Formula & Symmetry & Case & Theory & Remark & Result & experimental value \\
\hline
SrCoPuO$_{6}$ & P$\bar{3}$1c & - & r2SCAN+U & - & average volume per atom 14 Å^3/atom & - \\
NaVO$_{2}$ & C2/m & - & HSE06 hybrid DFT & - & highest V on-site moment magnitude within atom-centered spheres 1.53 Bohr magnetons & ordered moment = 0.98 μB (powder, for V) \\
Na4FeO3 & P21/c & - & r2SCAN+U & - & nearest-neighbour bond length d(Fe–O) 1.87 angstrom; nearest-neighbour bond length d(Na–O) 2.20 angstrom & - \\
Ra2AmNbO6 & Fm-3m & - & r2SCAN meta-GGA & - & mean atoms-in-molecules (AIM) charge on Ra 1.62 e; mean atoms-in-molecules (AIM) charge on Am 2.04 e; mean atoms-in-molecules (AIM) charge on Nb 2.84 e; mean atoms-in-molecules (AIM) charge on O -1.35 e & - \\
ZrTi3Pd12 & P4/mmm & - & r2SCAN meta-GGA & - & absorption cross section per unit volume of a small sphere in water from 400 to 700 nm 8.1 μm²/μm³; absorption cross section per unit volume of a small sphere in water from 700 to 1350 nm 1.8 μm²/μm³ & - \\
TlBiMg$_{2}$O$_{6}$ & R3 & - & r2SCAN meta-GGA & - & avg. Bader vol. (Tl) 15.8 Å³; avg. Bader vol. (Bi) 13.2 Å³; avg. Bader vol. (Mg) 4.7 Å³; avg. Bader vol. (O) 13.8 Å³ & - \\
Ca3InAl & Cmcm & - & r2SCAN meta-GGA & - & unscreened intraband plasma energy 4.59 eV; lowest-energy plasmon 10.70 eV; plasmonic quality factor −ε$_{1}$/ε$_{2}$ at 633 nm 0.84; solar absorptance α$_{s}$ (opaque) 35 %; luminous transmittance of a 10 nm thick film 42 %; width of the photon-energy range with hyperbolic dispersion 0.00 eV & - \\
Co2ClF3 & C2/m & - & r2SCAN+U+rVV10 & - & electron effective mass along [010] 15 m0 & - \\
CeAm2O6 & P-3m1 & - & r2SCAN meta-GGA & - & per-atom electron population of the occupied Am(5f) states 5.9; occupied Am 5f band centre relative to E$_{F}$ -1.39 eV; per-atom electron population of the occupied O(2p) states 4.6; occupied O 2p band centre relative to E$_{F}$ -3.21 eV & - \\
K$_{2}$FeGeTe$_{4}$ & I$\bar{4}$2m & - & r2SCAN+rVV10 & - & magnitude of the Fe spin magnetic moment with spin-orbit coupling 3.42 Bohr magnetons; total m$_{s}$ (with SOC) 3.99 μB per formula unit & - \\
CdGa$_{4}$As$_{4}$S & R3m & - & r2SCAN meta-GGA & - & mean atoms-in-molecules (AIM) charge on Cd 0.80 e; mean atoms-in-molecules (AIM) charge on Ga 0.80 e; mean atoms-in-molecules (AIM) charge on As -0.76 e; mean atoms-in-molecules (AIM) charge on S -0.95 e & - \\
heptascandium decachloride & C2/m & - & r2SCAN meta-GGA & - & net magnetization 0.0 μB per atom & - \\
Na$_{4}$H$_{2}$O & Pbam & - & HSE06 hybrid DFT & - & theoretical minimum direct band gap 3.67 eV; theoretical energy gap including spin-orbit interaction 3.51 eV & - \\
Cr1 O4 Ru1 & I4$_1$md & - & HSE06 hybrid DFT & - & theoretical electronic band gap 0.7 eV & - \\
Ta$_{4}$Rh$_{3}$ & P6/mmm & - & r2SCAN meta-GGA & - & Ta–Ta nearest-neighbor distance 2.45 angstrom; Rh–Rh nearest-neighbor distance 2.57 angstrom; nearest-neighbour bond length d(Ta–Rh) 2.86 angstrom & - \\
C16H22O14P4Pr2 & P-1 & - & r2SCAN+rVV10 & - & bulk/shear modulus ratio 2.16; longitudinal wave velocity 4.81 km s⁻¹; transverse speed of sound 2.57 km s⁻¹; Debye-averaged speed of sound 2.87 km s⁻¹; Debye temperature (Θ$_{D}$) 398 K; minimum lattice thermal conductivity κ$_{min}$ 1.2 W/mK & - \\
Ba$_{5}$Ge$_{3}$ & P4/ncc & - & r2SCAN meta-GGA & - & second-order elastic constant C$_{11}$ 45.4 GPa; second-order elastic constant C$_{12}$ 14.3 GPa; second-order elastic constant C$_{13}$ 17.1 GPa; second-order elastic constant C$_{33}$ 40.5 GPa; second-order elastic constant C$_{44}$ 13.5 GPa; second-order elastic constant C$_{66}$ 20.1 GPa & - \\
ZnRuSbO$_{6}$ & P4$_{2}$nm & - & r2SCAN meta-GGA & - & bulk/shear modulus ratio 2.43; longitudinal wave velocity 6.93 km s⁻¹; transverse speed of sound 3.57 km s⁻¹; Debye-averaged speed of sound 4.00 km s⁻¹; Debye temperature (Θ$_{D}$) 535 K; minimum lattice thermal conductivity κ$_{min}$ 1.6 W/mK & - \\
Ca2Ni7 & R-3m & - & r2SCAN meta-GGA & - & Ni–Ni nearest-neighbor distance 2.38 angstrom; nearest-neighbour bond length d(Ca–Ni) 2.84 angstrom & - \\
Zn$_{2}$Ga$_{3}$ & C2/m & - & r2SCAN meta-GGA & - & CIELAB lightness L* 95; colour parameter a* 0.00; b* value -1; CIELAB chroma C* 1 & - \\
K$_{3}$ErCl$_{6}$ & P2$_{1}$/c & - & r2SCAN+rVV10 & 4f levels left out & E above hull 3 meV per atom; density ρ 2.89 g/cm^3 & - \\
NaGaBr4 & Pnma & - & r2SCAN+rVV10 & - & Ga quadrupolar coupling magnitude 7.58 MHz; highest Ga NQR frequency 4.28 MHz & - \\
TlCrMo2O8 & Pnma & - & r2SCAN+U & - & energy separation to the next valence band of the same spin 0.00 eV & - \\
Mg$_{3}$PtIn$_{3}$ & P6$_{3}$/mmc & - & r2SCAN meta-GGA & - & platinum 5d density of states at the Fermi energy per eV per platinum atom 0.15; indium 5s density of states at the Fermi energy per eV per indium atom 0.094; indium 5p density of states at the Fermi energy per eV per indium atom 0.39 & - \\
SrAuZn2Sn & I4mm & - & r2SCAN meta-GGA & - & theoretical energy gap including spin-orbit interaction 0.00 eV & - \\
Sc$_{4}$MgSb$_{5}$ & Immm & - & r2SCAN+rVV10 & - & density of states at the Fermi energy 0.27 per eV per atom & - \\
FeNi$_{2}$Pt$_{6}$ & Fmmm & - & r2SCAN meta-GGA & - & density of states at the Fermi energy 0.54 per eV per atom & - \\
Gd2Sc2Tl2O & I4/mmm & 155Gd Mössbauer spectrum & r2SCAN meta-GGA & - & Gd IS (vs. SmPd$_{3}$ source) 0.47 mm/s; Gd Mössbauer quadrupole coupling constant e²qQ 2.53 mm/s; Gd-site V$_{zz}$ 5.75 ×10²¹ V/m²; EFG asymmetry parameter η at the Gd site 0.19 & - \\
alpha-mercurous molybdate & - & - & r2SCAN+rVV10 & - & second-order elastic constant C$_{46}$ -0.4 GPa & - \\
Na$_{2}$BaRuF$_{8}$ & P2/m & - & HSE06 hybrid DFT & - & theoretical electronic band gap 2.7 eV & - \\
La$_{2}$PdPt$_{2}$ & Immm & - & r2SCAN meta-GGA & - & second-order elastic constant C$_{11}$ 120 GPa; second-order elastic constant C$_{12}$ 79.4 GPa; second-order elastic constant C$_{13}$ 84.2 GPa; second-order elastic constant C$_{22}$ 136 GPa; second-order elastic constant C$_{23}$ 76.8 GPa; second-order elastic constant C$_{33}$ 157 GPa & - \\
BaNiSi & P4/nmm & - & r2SCAN+rVV10 & - & intraband plasma frequency 3.73 eV; Fermi-surface rms average of v$_{F}$ 5.35 ×10⁵ m/s; interconnect figure of merit ρλ 19.3 ×10⁻¹⁶ Ω m²; minimum plasma energy ħω_p 1.83 eV; ħω_p (max) 4.39 eV; resistivity × MFP along the best axis 14.2 ×10⁻¹⁶ Ω m² & - \\